According to r2SCAN+rVV10, K₃BP₂ (C2/c) has a B0 of 22 GPa. At the r2SCAN level, Zr₅N₄ (I4/m) shows a B0 of 220 GPa. At the r2SCAN level, NiZn₃ (I4/mmm) shows a B0 of 134 GPa. At the r2SCAN level, NaZr₄Te₂Se₆ (C2/m) shows a B0 of 24 GPa. At the r2SCAN level, RbYP₂O₇ (P2₁/c) shows a B0 of 35 GPa. According to r2SCAN, Zr₂B (R3̄m) has a B0 of 125 GPa. Experiment gives Ti2GaN (P63/mmc) a bulk modulus of 189 GPa (hexagonal, fit to compression data up to about 50 GPa). At the PBEsol level, MAX-phase Ti₂GaN shows a B0 of 172 GPa. According to r2SCAN, orthorhombic YF3 (Pnma) has a B0 of 123 GPa. According to r2SCAN, Ga4As3N (P-43m) has a B0 of 88 GPa. At the r2SCAN level, kappa-Co₃AlC shows a B0 of 223 GPa. According to r2SCAN, Zr4BeN2 (Cmcm) has a B0 of 174 GPa. According to r2SCAN, RuRh₁₆Pt₇ (Cm) has a B0 of 283 GPa. At the r2SCAN+rVV10 level, La₃InO₆ (Ia3̄) shows a B0 of 126 GPa. At the r2SCAN level, Sr₃PtZn₂ (Pnma) shows a B0 of 32 GPa. According to r2SCAN+rVV10, ordered Mg₀.₂₅Cd₀.₇₅S (P4̄3m) has a B0 of 62 GPa. At the r2SCAN+rVV10 level, YCuTe2 (P3m1) shows a B0 of 57 GPa. At the r2SCAN level, ZrCuCd (Cmcm) shows a B0 of 96 GPa. At the r2SCAN+rVV10 level, Cd₂GeO₄ (Pnma) shows a B0 of 30 GPa. According to r2SCAN, HfTi₂C₃ (P3̄m1) has a B0 of 253 GPa. According to r2SCAN, Zr₄RhGa (I422) has a B0 of 126 GPa. Experimentally, LaMn7O12 (C2/m) has a bulk modulus of 164.2 GPa (powder, 295 K, synchrotron XRD in a diamond-anvil cell with helium). According to r2SCAN, cubic quadruple perovskite LaMn₇O₁₂ has a B0 of 208 GPa. According to r2SCAN, SrCa₂O₃ (P3̄m1) has a B0 of 108 GPa. According to r2SCAN, Rb₂Sn₃O₇ (P1̄) has a B0 of 65 GPa. At the r2SCAN level, Li₃NiGa (R3m) shows a B0 of 46 GPa. According to r2SCAN+rVV10, Eu₂H₃I (P3̄m1) has a B0 of 41 GPa. At the r2SCAN level, MgSnTeO₆ (P3̄1c) shows a B0 of 126 GPa. According to r2SCAN+rVV10, BiSe₂ (C2/m) has a B0 of 31 GPa. According to r2SCAN, Fe₁₅RuPt₄₀ (P1) has a B0 of 230 GPa. At the r2SCAN+rVV10 level, IrOsSb4C6O6F26 (P1) shows a B0 of 11 GPa. At the r2SCAN level, NaGaO₂ (R3̄m) shows a B0 of 137 GPa. According to r2SCAN+rVV10, Zr2AuSb3 (P-4m2) has a B0 of 90 GPa. At the r2SCAN+rVV10 level, CsLaTe₂ (R3̄m) shows a B0 of 28 GPa.